Simulation summary

Compound  Space group  System  Functional  Theoretical band gap E_g [eV]  lab value
BaMnNiSbAs  C2221  -  LDA  0.00  -
tetragonal Zr4Cd  I4/mmm  -  LDA  0.00  -
β-MoGe2  I4/mmm  +1.6% uniaxial strain along [001], other dimensions held  r2SCAN  0.00  unstrained MoGe2 (phase not stated): band gap 0 eV (metallic, no gap)
trigonal NaInS2  P-3m1  -  DD-r²SCANH  3.60  NaInS2 (R-3m): band gap 2.3 eV
tetragonal MgAs2  I4122  -  B1WC  1.56  -
tetragonal La4Pd2Zn2BC  I4/mmm  +2.4% uniaxial strain along [100]  rVV10  0.00  -
orthorhombic Hf3CO2  Immm  -1% biaxial strain in the (001) plane  HISS+SOC  0.00  -
tetragonal W2SiP  P4mm  -  r²SCAN-L  0.00  -
cubic MgIrRhAl  F-43m  -  HSE06  0.00  -
tetragonal CaMoO4  P4/nbm  -  DD-r²SCANH  5.47  CaMoO4 (I41/a): band gap 3.87 eV (powder, optical band gap)
K2NiF4-type Ba2SnO4  -  +3% uniaxial strain along [100]  PBEsol  2.65  -
A15 Cr  -  -  HSE06  0.00  Cr (Im-3m): band gap 0 eV (a metal, no gap)
TaO  P4/nmm  +2.4% uniaxial strain along [001]  PBEsol  0.00  -
tetragonal W2Ta2Si7Ge  I4mm  -  r2SCAN  0.00  -
Sc2TaNbO8  C2  -  sX-LDA  4.79  -
monoclinic Rb2ZrCl2Br4  C2/m  -  HSE06  4.05  -
tetragonal InGa2Al2Sb5  I-4m2  -  HSE06  1.00  -
monoclinic MoSnPtS6  Cm  -  LDA  0.00  -
PtCuAl2  P-6m2  -  vdW-DF2  0.00  -
orthorhombic In2O3  Pbcn  +1.5% uniaxial strain along [010]  r2SCAN  1.51  unstrained In2O3 (Ia-3): band gap 2.95 eV (ceramic, diffuse reflectance)
monoclinic Sr3NF3  P21/m  -  HISS+SOC  3.14  -
HgIn4Sb4S  R3m  +2% uniaxial strain along [1-100], other dimensions held  HSE12  0.37  -
orthorhombic Ba2In2O5  -  -  PBEsol+D3(BJ)  0.98  optical gap 2.94 eV (at an unstated temperature, by diffuse reflectance spectroscopy, on a polycrystal)
cubic LiZrRhGe  F-43m  -  WC  1.55  -
orthorhombic NbCr3  Immm  -  HSE12s  0.00  -
TaTiNbAu  P4mm  -  PBEsol+DMFT  0.00  -
orthorhombic CsSnH  Ama2  +1.5% shear strain between [010] and [100]  evGW@r²SCAN  1.72  -
tetragonal CuAl4Si  I41/amd  -  LAK  0.00  -
monoclinic AgInTe2O8  C2/m  -  rSCAN  0.74  -
rhombohedral InAlPAs  R3m  -  SG4  1.22  -
hexagonal NbPdGa  P-6m2  -  HSE06  0.00  -
chalcopyrite ZnGeN2  -  +1% biaxial strain in the (001) plane  HSE06  2.92  unstrained ZnGeN2 (Pna21): band gap 3.2 eV (powder, diffuse reflectance at room temperature)